DFT results

At the DFT-HSE06 level, orthorhombic FeKO₂ [Pbca] shows a largest absolute integrated magnetization in any Fe atomic sphere of 3.73 μ_B. Experimentally, it has an ordered moment of 3.91 μB (for Fe, neutron powder diffraction). According to DFT-HSE06, trigonal Cl₇Mo₃Se [P3m1] has a largest absolute integrated magnetization in any Mo atomic sphere of 2.15 μ_B. According to DFT-HSE06, monoclinic AgCl₆CrNa [C2] has a largest absolute integrated magnetization in any Cr atomic sphere of 2.73 μ_B, a largest absolute integrated magnetization in any Ag atomic sphere of 0.42 μ_B and a largest absolute integrated magnetization in any Cl atomic sphere of 0.13 μ_B. According to DFT-HSE06, Cs2KRuCl6 [Fm-3m] has a largest absolute integrated magnetization in any Ru atomic sphere of 0.76 μ_B.